As1 Bi1 La3 Sb1 (space group C2/c)
functional: PET-OMat-S (machine-learned potential)
incompressibility: 53 GPa

Cd5ZnTe3SSe2 (space group Cm)
functional: PET-OMat-S (machine-learned potential)
incompressibility: 41 GPa

Al1 Ga1 Sc2 (space group Fm-3m)
functional: hybrid DFT (HSE06)
incompressibility: 77 GPa

Cd1 Hg2 Mg1 Te4 (space group Cm)
functional: DFT (PBEsol)
incompressibility: 40 GPa

BaCu2Ni (space group R3m)
functional: DFT (PBEsol)
incompressibility: 65 GPa

O4 Ra3 S2 Sr3 (space group P-1)
functional: DFT (PBEsol)
incompressibility: 40 GPa

Co1 In2 Ni1 Sb2 (space group R3m)
functional: DFT (PBEsol)
incompressibility: 102 GPa

Cs2 I4 In1 Tl1 (space group P2/m)
functional: DFT (PBEsol)
incompressibility: 14 GPa

Sr2IrBiO6 (space group P-1)
functional: DFT (PBEsol)
remark: not the ground state
incompressibility: 129 GPa

B2 Ba3 O12 Sn3 (space group P-62m)
functional: DFT (PBEsol)
incompressibility: 136 GPa

Au1 O2 Rh1 (space group P6_3/mmc)
functional: hybrid DFT (HSE06)
incompressibility: 193 GPa

Al1 In3 S2 Se4 (space group Cm)
functional: DFT (PBEsol)
incompressibility: 20 GPa

Ag2 Al3 Cu1 S6 (space group C2)
functional: DFT (PBEsol)
incompressibility: 80 GPa

As1 Lu1 O8 Ta1 Y1 (space group I-4m2)
functional: PET-OMAD-S (machine-learned potential)
incompressibility: 118 GPa

Cs2 Ge1 Hg1 Se4 (space group I-42m)
functional: PET-OMAD-S (machine-learned potential)
incompressibility: 20 GPa

Cl1 F1 Rb1 (space group I4/mmm)
functional: PET-MAD-S 1.6 (machine-learned potential)
incompressibility: 23 GPa

rock-salt VC (space group Fm-3m)
functional: DFT (r2SCAN)
incompressibility: 322 GPa

Ba1 Ca1 Te2 (space group R-3m)
functional: DFT (r2SCAN)
incompressibility: 35 GPa

Al3 Ru1 Ti1 W1 (space group Amm2)
functional: SevenNet-0 (machine-learned potential)
incompressibility: 163 GPa

Cu3 K3 Sb2 (space group R-3m)
functional: DFT (PBEsol)
incompressibility: 23 GPa

Cr2 Ga1 (space group I4/mmm)
functional: hybrid DFT (HSE06)
incompressibility: 213 GPa

Cs1 Sb1 Zn1 (space group P-6m2)
functional: PET-OMat-S+D3(BJ) (machine-learned potential)
incompressibility: 25 GPa

Ag5 Ti1 (space group P4/mmm)
functional: EAM (force field)
incompressibility: 104 GPa

zinc-blende BeS (space group F-43m)
functional: DFT (r2SCAN)
incompressibility: 97 GPa
experiment: bulk modulus = 105 GPa